Task: estimate the SOGGA result for AuCu (P6/mmm) (remark: without LO-TO splitting).
Answer: highest optical phonon frequency at Γ 260 cm^-1

Task: estimate the PET-MAD-S 1.6 (machine-learned potential) result for Mg3Pb4S7 (R-3m) (+0.75% uniaxial strain along [0001]) (remark: without LO-TO splitting).
Answer: highest optical phonon frequency at Γ 330 cm^-1

Q: What does r2SCAN give for Au$_5$Cr (Cmmm) (fixed WAu$_5$ cell) (remark: without LO-TO splitting)?
A: The highest optical phonon frequency at Γ is 188 cm^-1.

Q: What does r2SCAN give for Ni$_3$PtS$_6$ (R3) (remark: without LO-TO splitting)?
A: The highest optical phonon frequency at Γ is 369 cm^-1.

Q: What does r2SCAN give for L12-ordered Pd$_3$Co (remark: without LO-TO splitting)?
A: The highest optical phonon frequency at Γ is 224 cm^-1.

Task: estimate the PBEsol result for PtMg$_2$BaSi (I4mm) (remark: without LO-TO splitting).
Answer: highest optical phonon frequency at Γ 305 cm^-1

Q: What does PET-OMat-S (machine-learned potential) give for BiIn$_2$Au$_2$Sb (P-4m2) (+2% isotropic strain within the (001) plane) (remark: without LO-TO splitting)?
A: The highest optical phonon frequency at Γ is 120 cm^-1.

Q: What does r2SCAN give for ordered GaAs$_{0.8}$Sb$_{0.2}$ (I-4) (remark: without LO-TO splitting)?
A: The highest optical phonon frequency at Γ is 261 cm^-1.

Task: estimate the PBEsol result for SnHgCuAgS$_4$ (I-4) (+0.5% isotropic strain within the (100) plane) (remark: without LO-TO splitting).
Answer: highest optical phonon frequency at Γ 328 cm^-1

Task: estimate the r2SCAN+D3(BJ) result for AuLiCs$_2$F$_6$ (I4/mmm) (sheared by +4.5% between the [110] and [001] axes) (remark: without LO-TO splitting).
Answer: highest optical phonon frequency at Γ 590 cm^-1

Task: estimate the EAM (force field) result for L10 PdNi (P4/mmm) (remark: without LO-TO splitting).
Answer: highest optical phonon frequency at Γ 254 cm^-1

Task: estimate the PBEsol result for Cu3AsSe4 (I-42m) (remark: without LO-TO splitting).
Answer: highest optical phonon frequency at Γ 224 cm^-1

Q: What does PBEsol give for La$_2$SrO$_2$F$_4$ (I4/mmm) (remark: without LO-TO splitting)?
A: The highest optical phonon frequency at Γ is 551 cm^-1.

Q: What does r2SCAN give for PtRh$_4$Ti (F-43m) (remark: without LO-TO splitting)?
A: The highest optical phonon frequency at Γ is 364 cm^-1.

Q: What does LDA give for SiF4 (I-43m) (remark: without LO-TO splitting)?
A: The highest optical phonon frequency at Γ is 971 cm^-1.

Task: estimate the r2SCAN result for Pb3CdTe4 (Pmmm) (remark: without LO-TO splitting).
Answer: highest optical phonon frequency at Γ 115 cm^-1

Task: estimate the PBEsol result for La4PAsSb2 (P2/m) (-1% uniaxial strain along [001]) (remark: without LO-TO splitting).
Answer: highest optical phonon frequency at Γ 209 cm^-1

Q: What does vdW-DF-cx give for LiIr$_3$ (P4/mmm) (remark: without LO-TO splitting)?
A: The highest optical phonon frequency at Γ is 474 cm^-1.

Q: What does r2SCAN give for Zn$_3$CaMgO$_5$ (Imm2) (remark: without LO-TO splitting)?
A: The highest optical phonon frequency at Γ is 596 cm^-1.

In experiments on ZrO2 (monoclinic, P21/c), the highest zone-centre phonon is 753 cm⁻¹ (powder, Raman spectroscopy).
Task: estimate the rVV10 result for zirconium dioxide (R-3m) (remark: without LO-TO splitting).
Answer: highest optical phonon frequency at Γ 565 cm^-1

Task: estimate the PET-OMat-S (machine-learned potential) result for ordered AlAs$_{0.75}$Sb$_{0.25}$ (P3m1) (remark: without LO-TO splitting).
Answer: highest optical phonon frequency at Γ 360 cm^-1

Q: What does optB88-vdW give for SnCdS$_2$ (P4/mmm) (remark: without LO-TO splitting)?
A: The highest optical phonon frequency at Γ is 172 cm^-1.

Task: estimate the WC result for LaLiSTe (P3m1) (remark: without LO-TO splitting).
Answer: highest optical phonon frequency at Γ 374 cm^-1

Task: estimate the PBEsol result for tetragonal perovskite strontium hafnate (+4.5% isotropic strain within the (100) plane) (remark: without LO-TO splitting).
Answer: highest optical phonon frequency at Γ 758 cm^-1

Task: estimate the r2SCAN+D3(BJ) result for BClBrI (P2$_1$/m) (under an applied pressure of 3 GPa) (remark: without LO-TO splitting).
Answer: highest optical phonon frequency at Γ 887 cm^-1

Q: What does BEEF-vdW give for Cs4BeP2 (R-3m) (remark: without LO-TO splitting)?
A: The highest optical phonon frequency at Γ is 823 cm^-1.

Q: What does PET-OMAD-S (machine-learned potential) give for scandium tantalate (I4$_1$md) (remark: without LO-TO splitting)?
A: The highest optical phonon frequency at Γ is 819 cm^-1.

Task: estimate the r2SCAN result for ordered Ta$_{0.25}$Nb$_{0.75}$B (Cm) (remark: without LO-TO splitting).
Answer: highest optical phonon frequency at Γ 632 cm^-1

Task: estimate the r2SCAN+D3(BJ) result for NaO$_2$Cl (C2/c) (uniaxially strained by +1% along [001], zero transverse strain) (remark: without LO-TO splitting).
Answer: highest optical phonon frequency at Γ 842 cm^-1

Task: estimate the PBEsol result for ordered Mg$_{0.2}$Zn$_{0.8}$S$_{0.2}$Se$_{0.8}$ (R3m) (under an applied pressure of 4.5 GPa) (remark: without LO-TO splitting).
Answer: highest optical phonon frequency at Γ 364 cm^-1

Task: estimate the r2SCAN result for AgInSe2O8 (C2/m) (remark: without LO-TO splitting).
Answer: highest optical phonon frequency at Γ 953 cm^-1

Q: What does rVV10 give for Cu$_2$TeI$_6$ (R-3) (remark: without LO-TO splitting)?
A: The highest optical phonon frequency at Γ is 173 cm^-1.